Simulation summary

Calculations on scheelite SrWO4 (I41/a) (at 4 GPa) with PET-OMAD-S (machine-learned potential) (remark: without LO-TO splitting) yield a highest zone-center phonon of 918 cm⁻¹. In the lab, SrWO4 (I41/a) at ambient pressure shows a highest zone-centre phonon of 921 cm⁻¹ (room-temperature Raman scattering). With PBEsol, we obtain for AgCuSn2 (P-3m1) a density of states within about 0.2 eV of the Fermi level of 0.346 states/eV per atom and a mean Fermi velocity of 10.59 10⁵ m/s. With SevenNet-0 (machine-learned potential), we obtain for SbGa3P4 (R3m) a volume of 22.6 Å³ per atom. Calculations on delta-WN (P-6m2) (biaxially strained by -1.5% in the (11-20) plane) with CHGNet 0.3.0 (machine-learned potential) yield a lowest optical phonon at the zone centre (negative if imaginary) of 255.6 cm⁻¹. With rVV10, we obtain for HfMoN2F2 (P-4m2) (at the lattice parameters of HfZrN2F2) a magnetic moment of 0.33 μB per atom. Calculations on Zr2CS MAX phase with revTPSS yield a density of states within about 0.2 eV of the Fermi level of 0.200 states/eV per atom. Calculations on zincblende Si0.5Ge0.5 (F-43m) (biaxially strained by +0.75% in the (001) plane) with SevenNet-0 (machine-learned potential) yield a volume of 22.1 Å³ per atom. With LDA, we obtain for WO3 (P4/nmm) (-1.5% biaxial strain in the (001) plane) (remark: doubtful) a hole mass (harmonic mean over directions) of 1.615 m_e. With PBE, we obtain for BeZn4Te5 (I-4m2) a density of 5.376 g/cm³, a mean distance to the nearest neighbour of 2.617 Å, a lattice constant a of 4.289 Å, a lattice constant c of 30.51 Å and a mean distance from the Te site to its 4 nearest neighbours of 2.633 Å. With rev-vdW-DF2, we obtain for HfZrTa2Se8 (P2/m) (biaxially strained by +4.5% in the (001) plane) a calculated band gap of 0.00 eV. Calculations on MgIr6Ga6 (P6/mmm) with PBEsol yield a lattice constant a of 5.399 Å, a lattice constant c of 8.049 Å, a density of 13.04 g/cm³, a mean distance to the nearest neighbour of 2.548 Å, a shortest distance from Ir to its first shell of neighbours of 2.528 Å and a longest distance from Ir to its first shell of neighbours of 2.811 Å. With PBE, we obtain for Ti2Nb4C3 (P-3m1) a formation energy of -0.58 eV per atom.